First-principles data

With PET-OMAD-S (machine-learned potential), we obtain for InAl2AsSb2 (space group P3m1) a volume of 28.7 Å³ per atom.
With PBE+D3(BJ), we obtain for ordered W₀.₅Mo₀.₅Te₂ (space group P2₁/m, #11) (-3.6% [010] uniaxial strain) a volume of 24.5 Å³ per atom.
With r2SCAN, we obtain for forsterite (Mg2SiO4) (space group Pnma) (+0.75% uniaxial strain along [100]) a volume of 10.3 Å³ per atom. In experiments on unstrained Mg2SiO4 (Pnma), the volume is 10.37 Å³/atom (295 K, diffraction).
Calculations on Li8GeO6 (space group P63cm) with rigid-ion Morse (force field) yield a volume of 9.6 Å³ per atom. In experiments on it, the volume is 9.37 Å³/atom (diffraction).
Calculations on In2Al4N5P (space group P3m1) (-0.5% biaxial strain in the (0001) plane) with PBEsol yield a volume of 13.4 Å³ per atom.
Calculations on the gallium indium arsenide Ga₅InAs₆ (space group P3m1, #156) with GFN1-xTB (tight binding) yield a volume of 24.2 Å³ per atom.
Calculations on C (space group Fd-3m) (at 4 GPa) with r2SCAN yield a volume of 5.6 Å³ per atom. When C (Fd-3m) at ambient pressure is measured, the volume is 5.67 Å³/atom (313 K, diffraction).
With SevenNet-l3i5 (machine-learned potential), we obtain for the manganese niobium oxide MnNb₂O₆ (space group P4₂/mnm, #136) a volume of 12.3 Å³ per atom. In experiments on MnNb2O6 (Pbcn), the volume is 11.73 Å³/atom (diffraction).
With PET-OMat-S (machine-learned potential), we obtain for H₄KN₂Na (space group Pm, #6) (external pressure of 4.5 GPa) a volume of 10.2 Å³ per atom.
Calculations on Au3Ag3Sn2 (space group Pmm2) (+0.8% uniaxial strain along [010]) with PET-OMAD-S (machine-learned potential) yield a volume of 18.8 Å³ per atom.
With SevenNet-0 (machine-learned potential), we obtain for GeSeSnTe (space group Cm, #8) a volume of 29.1 Å³ per atom.
Calculations on wurtzite SeZn (space group P6₃mc, #186) with PBE yield a volume of 23.7 Å³ per atom. As measured, it has a volume of 22.39 Å³/atom (diffraction).